DFT results

Crystal	Symmetry	System	measured	Theory	Result
Al2PAs	R3m	-	-	GFN1-xTB (tight binding)	shear modulus (Hill average) 33.58 GPa; Young's modulus (Hill average) 86.64 GPa; elastic constant C11 122.0 GPa; elastic constant C12 47.34 GPa; elastic constant C13 38.14 GPa; elastic constant C33 127.7 GPa
GaAlPSb	Pmm2	-	-	MACE-MPA-0 (machine-learned potential)	shear modulus (Hill average) 33.34 GPa; Young's modulus (Hill average) 85.56 GPa; Poisson's ratio (Hill average) 0.283; Vickers hardness (empirical estimate) 5.035 GPa; longitudinal speed of sound in a polycrystal 5.139 km/s; transverse speed of sound in a polycrystal 2.827 km/s
BaPbZr2O6	Pmm2	-	-	DFT-PBEsol	shear modulus (Hill average) 71.62 GPa; Young's modulus (Hill average) 184.4 GPa; Poisson's ratio (Hill average) 0.287; longitudinal speed of sound in a polycrystal 5.814 km/s; transverse speed of sound in a polycrystal 3.175 km/s
Ti3Nb3Al2C4	P3m1	-	-	PET-OMAD-S (machine-learned potential)	shear modulus (Hill average) 117.2 GPa; Young's modulus (Hill average) 285.5 GPa; elastic constant C11 316.6 GPa; elastic constant C12 86.68 GPa; elastic constant C13 104.2 GPa; elastic constant C33 298.8 GPa
Pd	Fm-3m	-	shear modulus 43 GPa (polycrystal, 298 K, coarse-grained, ultrasonic), Young's modulus 113 GPa (fcc), C11 227 GPa (cubic, single crystal, 298 K, adiabatic), C12 176 GPa (fcc, 298 K), C44 71.7 GPa (at room temperature, on a single crystal), Poisson's ratio 0.39 (fcc, 298 K, annealed)	SevenNet-l3i5 (machine-learned potential)	shear modulus (Hill average) 53.12 GPa; Young's modulus (Hill average) 144.0 GPa; elastic constant C11 203.9 GPa; elastic constant C12 147.3 GPa; elastic constant C44 80.79 GPa; Poisson's ratio (Hill average) 0.355
Sc4IrCuAl2	R-3m	-	-	SevenNet-0 (machine-learned potential)	shear modulus (Hill average) 23.94 GPa; Young's modulus (Hill average) 66.08 GPa; elastic constant C11 129.0 GPa; elastic constant C12 76.40 GPa; elastic constant C13 71.03 GPa; elastic constant C33 132.8 GPa
Nb3AsP2	C2	-	-	DFT-PBEsol	shear modulus (Hill average) 110.3 GPa; Young's modulus (Hill average) 278.1 GPa; Poisson's ratio (Hill average) 0.260; longitudinal speed of sound in a polycrystal 6.900 km/s; transverse speed of sound in a polycrystal 3.927 km/s; elastic Debye temperature 514.9 K
wurtzite InP	P63mc	-	InP (F-43m): shear modulus 34 GPa, Young's modulus 89 GPa	GFN1-xTB (tight binding)	shear modulus (Hill average) 25.06 GPa; Young's modulus (Hill average) 66.93 GPa; elastic constant C11 102.3 GPa; elastic constant C12 53.15 GPa; elastic constant C13 43.21 GPa; elastic constant C33 126.7 GPa
SnGe	C2/m	-	-	PET-OMat-S (machine-learned potential)	shear modulus (Hill average) 17.54 GPa; Young's modulus (Hill average) 46.93 GPa
NbWCo4	F-43m	-	-	MACE-MPA-0 (machine-learned potential)	shear modulus (Hill average) 85.69 GPa; Young's modulus (Hill average) 229.6 GPa; elastic constant C11 345.2 GPa; elastic constant C12 185.6 GPa; elastic constant C44 89.87 GPa; Poisson's ratio (Hill average) 0.340
Li2Ag	P6/mmm	-	-	PET-OMat-S (machine-learned potential)	shear modulus (Hill average) 13.38 GPa; Young's modulus (Hill average) 35.43 GPa; elastic constant C11 49.29 GPa; elastic constant C12 23.87 GPa; elastic constant C13 18.09 GPa; elastic constant C33 88.63 GPa
CsGeClI2	P4/mmm	-	-	PET-MAD-S 1.6 (machine-learned potential)	shear modulus (Hill average) 12.33 GPa; Young's modulus (Hill average) 31.04 GPa; elastic constant C11 46.12 GPa; elastic constant C12 3.85 GPa; elastic constant C13 11.12 GPa; elastic constant C33 49.69 GPa
TaIrO4	Pmn21	-	-	SevenNet-0 (machine-learned potential)	shear modulus (Hill average) 53.19 GPa; Young's modulus (Hill average) 146.9 GPa; Poisson's ratio (Hill average) 0.381; longitudinal speed of sound in a polycrystal 5.173 km/s; transverse speed of sound in a polycrystal 2.267 km/s; elastic Debye temperature 335.8 K
Cu4In3GaO8	C2/m	-	-	MACE-MPA-0+D3(BJ) (machine-learned potential)	shear modulus (Hill average) 36.15 GPa; Young's modulus (Hill average) 98.82 GPa; Poisson's ratio (Hill average) 0.367; longitudinal speed of sound in a polycrystal 5.265 km/s; transverse speed of sound in a polycrystal 2.414 km/s; elastic Debye temperature 341.6 K
Pd2BiAs	P-6m2	-	-	PET-OMAD-S (machine-learned potential)	shear modulus (Hill average) 11.63 GPa; Young's modulus (Hill average) 33.78 GPa; elastic constant C11 126.4 GPa; elastic constant C12 112.9 GPa; elastic constant C13 110.1 GPa; elastic constant C33 133.5 GPa
polar orthorhombic ZrO2	-	-	ZrO2 (monoclinic, P21/c): shear modulus 96.3 GPa (polycrystal, 298 K); ZrO2 (phase not stated): Young's modulus 200 GPa, Poisson's ratio 0.31 (engineering ceramic), longitudinal speed of sound 7020 m/s (ceramic, sample density 5.70 g/cm3), transverse speed of sound 3660 m/s, or 3.66 km/s (ceramic, sample density 5.70 g/cm3)	PET-OMat-S (machine-learned potential)	shear modulus (Hill average) 96.76 GPa; Young's modulus (Hill average) 248.3 GPa; energy relative to the rutile structure -18.99 meV/atom; Poisson's ratio (Hill average) 0.283; longitudinal speed of sound in a polycrystal 7.374 km/s; transverse speed of sound in a polycrystal 4.056 km/s
L12 TiZn3	-	-	-	MACE-MPA-0 (machine-learned potential)	shear modulus (Hill average) 62.51 GPa; Young's modulus (Hill average) 159.3 GPa; elastic constant C11 167.4 GPa; elastic constant C12 92.53 GPa; elastic constant C44 88.12 GPa; Poisson's ratio (Hill average) 0.274
HfSn3S8	C2/m	-	-	MACE-MPA-0+D3(BJ) (machine-learned potential)	shear modulus (Hill average) 25.61 GPa; Young's modulus (Hill average) 64.51 GPa; Poisson's ratio (Hill average) 0.259
AlN	P63/mmc	NiAs-type before relaxation	AlN (P63mc): shear modulus 130 GPa (polycrystal, ultrasonic), Poisson's ratio 0.24 (ceramic), longitudinal speed of sound 10500 m/s (ceramic), transverse speed of sound 6360 m/s; AlN (phase not stated): Young's modulus 320 GPa (298 K, sintered engineering ceramic, bending)	MEAM (force field)	shear modulus (Hill average) 145.8 GPa; Young's modulus (Hill average) 363.9 GPa; energy relative to the zinc blende structure 192.8 meV/atom; Poisson's ratio (Hill average) 0.248; longitudinal speed of sound in a polycrystal 10.70 km/s; transverse speed of sound in a polycrystal 6.196 km/s
alpha-CsSnBr3	-	-	-	DFT-PBEsol	shear modulus (Hill average) 9.40 GPa; Young's modulus (Hill average) 24.79 GPa; elastic constant C11 53.36 GPa; elastic constant C12 7.39 GPa; elastic constant C44 4.64 GPa
rock-salt ScN	Fm-3m	-	-	DFT-PBEsol	shear modulus (Hill average) 165.7 GPa; Young's modulus (Hill average) 394.7 GPa; elastic constant C11 426.7 GPa; elastic constant C12 106.4 GPa; elastic constant C44 169.4 GPa; Poisson's ratio (Hill average) 0.191
LaCuZn	Imm2	-	-	PET-OMat-S (machine-learned potential)	shear modulus (Hill average) 15.57 GPa; Young's modulus (Hill average) 42.61 GPa; Poisson's ratio (Hill average) 0.368; longitudinal speed of sound in a polycrystal 3.274 km/s; transverse speed of sound in a polycrystal 1.496 km/s; elastic Debye temperature 181.1 K
TaNbN	P4/nmm	-	-	PET-MAD-S 1.6 (machine-learned potential)	shear modulus (Hill average) 117.7 GPa; Young's modulus (Hill average) 304.3 GPa; elastic constant C11 413.3 GPa; elastic constant C12 212.3 GPa; elastic constant C13 152.0 GPa; elastic constant C33 356.2 GPa
As2Se5	Fdd2	-	-	PET-OMAD-S (machine-learned potential)	shear modulus (Hill average) 6.08 GPa; Young's modulus (Hill average) 13.63 GPa; Poisson's ratio (Hill average) 0.120; longitudinal speed of sound in a polycrystal 1.778 km/s; transverse speed of sound in a polycrystal 1.168 km/s; elastic Debye temperature 124.0 K
In5GaAlN7	R3m	-	-	MACE-MPA-0 (machine-learned potential)	shear modulus (Hill average) 53.35 GPa; Young's modulus (Hill average) 140.1 GPa; elastic constant C11 205.0 GPa; elastic constant C12 83.34 GPa; elastic constant C13 73.74 GPa; elastic constant C33 251.4 GPa
In6AlAs4Sb3	R3m	-	-	PET-OMat-S (machine-learned potential)	shear modulus (Hill average) 21.96 GPa; Young's modulus (Hill average) 56.34 GPa; elastic constant C11 75.94 GPa; elastic constant C12 28.53 GPa; elastic constant C13 23.90 GPa; elastic constant C33 84.79 GPa
In2GaAlSb4	P-4m2	-	-	PET-OMat-S+D3(BJ) (machine-learned potential)	shear modulus (Hill average) 21.25 GPa; Young's modulus (Hill average) 55.09 GPa; elastic constant C11 78.42 GPa; elastic constant C12 20.93 GPa; elastic constant C13 36.10 GPa; elastic constant C33 62.08 GPa
In2SeS	P-3m1	-	-	PET-OMAD-S+D3(BJ) (machine-learned potential)	shear modulus (Hill average) 18.43 GPa; Young's modulus (Hill average) 47.53 GPa; elastic constant C11 72.48 GPa; elastic constant C12 30.87 GPa; elastic constant C13 19.43 GPa; elastic constant C33 58.97 GPa
NbMoPt6	P-6m2	-	-	SevenNet-0 (machine-learned potential)	shear modulus (Hill average) 49.31 GPa; Young's modulus (Hill average) 138.5 GPa; elastic constant C11 304.6 GPa; elastic constant C12 210.5 GPa; elastic constant C13 204.5 GPa; elastic constant C33 321.6 GPa
rhombohedral perovskite LaGaO3	-	-	-	MACE-MPA-0 (machine-learned potential)	shear modulus (Hill average) 79.79 GPa; Young's modulus (Hill average) 207.2 GPa; Poisson's ratio (Hill average) 0.298; longitudinal speed of sound in a polycrystal 6.286 km/s; transverse speed of sound in a polycrystal 3.370 km/s; elastic Debye temperature 487.6 K
Ge3As4	P31c	-	-	MACE-MPA-0 (machine-learned potential)	shear modulus (Hill average) 14.54 GPa; Young's modulus (Hill average) 38.84 GPa; elastic constant C11 58.66 GPa; elastic constant C12 31.61 GPa; elastic constant C13 23.84 GPa; elastic constant C33 80.08 GPa
TaMoRe2	P2/m	-	-	PET-MAD-S 1.6 (machine-learned potential)	shear modulus (Hill average) 78.37 GPa; Young's modulus (Hill average) 208.8 GPa; Poisson's ratio (Hill average) 0.332; longitudinal speed of sound in a polycrystal 4.254 km/s; transverse speed of sound in a polycrystal 2.133 km/s; elastic Debye temperature 284.8 K